First-principles data

- C1 Si1 (P3m1), +3% (101̄0) biaxial strain: r2SCAN directionally averaged hole effective mass (harmonic mean) 0.540 m_0; vs experimental value: unstrained C1 Si1 (alpha, wurtzite, P63mc): hole mass = 1 m_e (300 K)
- LiBaH3 (Pm-3m): SevenNet-0 (machine-learned potential) formation energy from the elements -0.56 eV atom⁻¹
- As1 P1 Ta1 V1 (Imm2): r2SCAN calculated band-gap energy 0.00 eV
- Cu2GaAlO4 (P-3m1), -0.5% uniaxial strain along [11-20]: PBEsol static dielectric constant 10.0
- cubic SrTiO3 (Pm-3m): PBEsol calculated band-gap energy 1.78 eV; vs experimental value: band gap = 3.2 eV (bulk)
- hcp Cu (P6₃/mmc): GFN1-xTB (tight binding) lowest zone-center optical phonon frequency (negative if imaginary) 63.51 1/cm
- C2 Sc3 Tl2 V3 (P4̄m2), -0.5% (110) biaxial strain: PET-OMat-S (machine-learned potential) mean atomic volume 16.1 Å^3/atom
- Mo3 N6 Ta1 W2 (P3m1), +1.5% (112̄0) biaxial strain: rSCAN DOS within ~0.4 eV of EF 0.647 states/eV per atom
- WO3 (Pm-3m), +1% uniaxial strain along [001]: MACE-MPA-0 (machine-learned potential) (remark: without LO-TO splitting) highest optical phonon frequency at Γ 573 1/cm
- Pt2Mo-type VNi₂, -1% (100) biaxial strain: MEAM (force field) (remark: doubtful: it relaxed to a cell whose proportions differ from the given one's by over 8%) mean atomic volume 12.0 Å^3/atom; vs experimental value: unstrained VNi2 (Immm): volume = 11.57 Å³/atom (diffraction)
- Al1 As1 B3 N3 (P3m1): PBEsol DOS within ~0.4 eV of EF 0.099 states/eV per atom
- Al1 N5 Sc2 Y2 (R3m), at 5 GPa: PET-OMat-S+D3(BJ) (machine-learned potential) mean atomic volume 11.6 Å^3/atom
- hexagonal close-packed Ni, (0001) biaxial strain, ε∥ = +3%, ε⊥ = 0: PBE magnetization M 0.66 μB/atom; vs experimental value: unstrained Ni (Fm-3m): saturation moment per atom = 0.62 μB (ground state)
- Cu1 Sb2 Si1 (P4/mmm), at 4 GPa: AM05 DOS within ~0.2 eV of EF 0.483 states/eV per atom
- B1 P1 (R3̄m): PBE0@PBE calculated minimum direct band gap 3.954 eV; vs experimental value: B1 P1 (F-43m): smallest direct gap = 4.25 eV (film, photo- and electroreflectance)
- Ni3Cu (I4/mmm): revPBE magnetization M 0.40 μB/atom